crystal; symmetry; lab value; functional; result
La₂CuTe₄; P2₁/m; -; r²SCAN+rVV10, from the Fermi surface; mean intraband plasma frequency 3.07 eV
CuMo3S4; P-1; -; r²SCAN+rVV10, from the Fermi surface; mean intraband plasma frequency 1.82 eV
Nb₄NiSn₂Si; I4/mcm; -; r²SCAN, from the Fermi surface; mean intraband plasma frequency 1.86 eV
La6Ge2I5Br2; C2/m; -; r²SCAN+rVV10, from the Fermi surface; mean intraband plasma frequency 1.62 eV
Sr2Nb5O9; P4/mmm; -; r²SCAN+rVV10, from the Fermi surface; mean intraband plasma frequency 3.11 eV
TaS₂ (tantalum disulphide); C2/m; TaS2 (P63/mmc): plasma energy = 2.98 eV (roughly, in the basal plane, from the integrated optical conductivity, on a single crystal); r²SCAN, from the Fermi surface; mean intraband plasma frequency 2.60 eV
ThRuSn; Pnma; -; r²SCAN, from the Fermi surface; mean intraband plasma frequency 1.78 eV
Ca₂YAg₃Pb₃; P-6m2; -; PBEsol, from the Fermi surface; mean intraband plasma frequency 3.50 eV
ThWB₂; Pnma; -; r²SCAN, from the Fermi surface; mean intraband plasma frequency 1.77 eV
HfCuSn; P6₃mc; -; r²SCAN, from the Fermi surface; mean intraband plasma frequency 3.35 eV
Ta₂NbO₃; P4/mmm; -; r²SCAN, from the Fermi surface; mean intraband plasma frequency 5.28 eV
Ti₇Rh₉; C2/m; -; r²SCAN, from the Fermi surface; mean intraband plasma frequency 2.38 eV
Ta₄NiC; P4/mcc; -; a sum over the Fermi surface (r²SCAN on LDA's structure, without spin-orbit coupling); "mean intraband plasma frequency 3.39 eV; smallest principal value of the plasma frequency tensor 2.91 eV; plasma frequency maximized over polarization directions 4.20 eV; √⟨v_F²⟩ 3.25 10⁵ m/s; electron mean free path–resistivity product λρ_0 15.2 10⁻¹⁶ Ω m²; ρλ figure of merit along the optimum axis 10.8 10⁻¹⁶ Ω m²"
NbPt₂; Immm; -; r²SCAN, from the Fermi surface; mean intraband plasma frequency 6.33 eV
NaAg₅Se; P4/nmm; -; r²SCAN+rVV10, from the Fermi surface; mean intraband plasma frequency 4.25 eV
Nd₄As₅Te₃; Pm; -; r²SCAN+rVV10, from the Fermi surface; mean intraband plasma frequency 1.89 eV